Computed values

crystal; space group; system; observed; method; result
trigonal TiSnPtS₆; P3̄1c; -; -; DFT-HSE06; calculated min. direct gap 1.735 eV
MgCdZn4Te6; P3m1; -; -; TASK; calculated min. direct gap 2.220 eV
cubic Y₂Zr₂S₇; Fd3̄m; -; -; CAM-B3LYP; calculated min. direct gap 4.451 eV
tetragonal ZnGa₂GeN₄; I4̄2m; -; ZnGa2GeN4 (alloy, P63mc): band gap 3.02 eV; M11; calculated min. direct gap 8.458 eV
tetragonal Y₂Ge₂O₇; P4₃2₁2; -; -; DFT-HSE06; calculated min. direct gap 5.840 eV
BaCa3O4; Cmmm; at 4.5 GPa; -; DFT (LDA); calculated min. direct gap 2.392 eV
C6H5IN2; P-1; -; -; DD-RSH-CAM; calculated min. direct gap 3.479 eV
monoclinic Ba₂Sr₂PbGeS₈; Pm; -; -; rVV10; calculated min. direct gap 1.472 eV
monoclinic CH₇P₇O₄; Pc; (100)-plane biaxial strain: -1%; -; HSE06+D3; "calculated min. direct gap 2.354 eV; strain energy 0.397 meV/atom; half-trace of the in-plane stress tensor (compression negative) -0.284 GPa"
AlN; F-43m; +3% shear strain between [110] and [001]; AlN (F-43m): smallest direct gap 5.93 eV (film, spectroscopic ellipsometry); DFT-HSE06; "calculated min. direct gap 5.449 eV; directional harmonic mean hole mass ⟨1/mh*⟩⁻¹ 0.687 m₀; strain energy 5.719 meV/atom; shearing stress 5.881 GPa"
monoclinic Ag₂CdSiS₃Te; Cm; -; -; DFT-PBEsol; calculated min. direct gap 0.673 eV
monoclinic C₈H₂F₄O₄; C2/m; at 4.5 GPa; -; HSE06+D3; "calculated min. direct gap 5.306 eV; directional harmonic mean hole mass ⟨1/mh*⟩⁻¹ 3.956 m₀"
tetragonal Li₂TlCl₅; I4mm; -; -; DFT-PBEsol; calculated min. direct gap 2.033 eV
tetragonal Ca₂Li₂STeF₂; P4mm; -; -; DFT-HSE06; calculated min. direct gap 3.048 eV
tetragonal Mg₂CuGaSe₄; I4̄; at 6 GPa; -; PBE0; calculated min. direct gap 3.251 eV
InGa6As7; R3m; -2.4% biaxial strain in the (0001) plane; -; GW (G0W0 from r2SCAN); calculated min. direct gap 1.167 eV
tetragonal Ba₂SeH₂; I4/mmm; uniaxial [100] strain of +1.6%, laterally clamped; -; SCAN; calculated min. direct gap 2.371 eV
monoclinic In₅AlP₆; Pm; -; -; BEEF-vdW; calculated min. direct gap 0.787 eV
ilmenite LiNbO₃; -; +1.8% shear, axes [11̄00] and [0001]; unstrained LiNbO3 (R3c): smallest direct gap 4.0 eV (single crystal, 298 K, direct transition); DFT-HSE06; "calculated min. direct gap 5.606 eV; strain energy 0.201 meV/atom; shearing stress 0.316 GPa"
monoclinic LaY₃Ge₂Mo₂O₁₆; C2; -; -; DFT-HSE06; calculated min. direct gap 3.736 eV
6H-ZnS; -; +3% axial strain in the [112̄0] direction; unstrained ZnS (6H, P63mc): band gap 3.84 eV; MN12-SX; calculated min. direct gap 3.015 eV
monoclinic Sc₂In₂Al₃N₇; Cm; -0.8% axial strain in the [010] direction; -; DFT-HSE06; calculated min. direct gap 3.463 eV
In4Ga2P5As; P3m1; +3% uniaxial strain along [1-100]; -; TM; calculated min. direct gap 0.203 eV
orthorhombic Ag₂GeS₃; Cmc2₁; -; smallest direct gap 2.13 eV (powder, UV-vis diffuse reflectance); GW (G0W0 from r2SCAN); calculated min. direct gap 1.827 eV